{"compound": "Cd2SeTe", "system": "sheet", "method": "rev-vdW-DF2", "mean nearest-neighbour distance [Å]": 2.825, "geometric thickness (center to center of the outermost atoms) [Å]": 9.856, "a [Å]": 4.050, "mean first-shell distance ⟨R⟩ for the Cd site [Å]": 2.852}
{"compound": "cubic cobalt(II,III) oxide", "method": "PBEsol", "remark": "not the ground state", "E_f [eV per atom]": -1.1, "observed": "formation enthalpy -892 kJ/mol (cubic)"}
{"compound": "rhombohedral HfSnSe₄", "space_group": "R3̄m", "method": "LDA", "density of states N(E) averaged over approximately EF ± 0.2 eV [states/eV per atom]": 0.355}
{"compound": "zinc-blende cadmium sulfide", "system": "+1% biaxial strain in the (001) plane", "method": "Stillinger-Weber (force field)", "V/N [Å3/atom]": 25, "observed": "unstrained CdS (F-43m): volume 24.81 Å³/atom (diffraction)"}